DFT results

Within DFT (PBE), zinc-blende GaSb(110) surface (8.8 Å film) is found to have a CBM depth below vacuum of 4.01 eV. Measurements on it find an electron affinity of 4.06 eV (single crystal, (110) face, photoelectric threshold minus gap). Neutral interstitial H in W2B (I4/mcm) (24-atom cell, B-rich) was studied in DFT (PBE) (remark: doubtful: it includes the strain energy of another functional's geometry), where its formation enthalpy equals 0.86 eV. Within SevenNet-l3i5 (machine-learned potential), AlIn2As3(100) surface (I-4m2) (4.2 Å film) is found to have a specific surface energy of 0.43 J/m^2. Within hybrid DFT (HSE06), a Br atom occupying a Cl lattice site in Na3OCl (Pm-3m) (1 in 8) is found to have a theoretical width of the largest electronic gap close to EF of 3.589 eV and a theoretical E_LUMO − E_HOMO of 3.589 eV. Bi2Pt (I4/mmm) was studied in DFT (PBE) (remark: doubtful: it includes the strain energy of another functional's geometry), where its formation energy equals -0.10 eV per atom. TaLaN2F2 (Cmc21) was studied in DFT (PBE), where its electron effective mass equals 1.41 m₀. HfN(10-10) surface (P63/mmc) (8.1 Å film) was studied in RPBE, where its vacuum work function equals 3.61 eV. As measured, HfN (Fm-3m) has a work function of 3.7 eV. Within DFT (PBE), a (100) film of Y3Ag2 (about 8 Å thick, with Cu for the outermost Ag) is found to have an average nearest-neighbor distance ⟨dNN⟩ of 2.890 Å, a thickness between the outermost atoms of 6.234 Å and a substituent–host nearest-neighbor distance in the film of 2.802 Å. Within HSE06@PBE, GaInN2(11-20) surface (P3m1) (10.1 Å film) is found to have a theoretical minimum direct band gap of 1.635 eV. In experiments on In0.5Ga0.5N (alloy, wurtzite, P63mc), the band gap is 1.75 eV (film, 295 K, optical absorption). The (100) surface of D023 HfAl3 (I4/mmm) (5.9 Å film) was studied in DFT (r2SCAN) (remark: doubtful: it includes the strain energy of another functional's geometry), where its specific surface energy equals 1.85 J/m^2. Within rigid-ion Morse (force field), Al4GeO8 (C2/m) is found to have a mean atomic volume of 9.6 Å³ per atom. SnRb2Br2Cl4 (I4/mmm) was studied in DFT (PBEsol), where its ε(0) equals 8.7.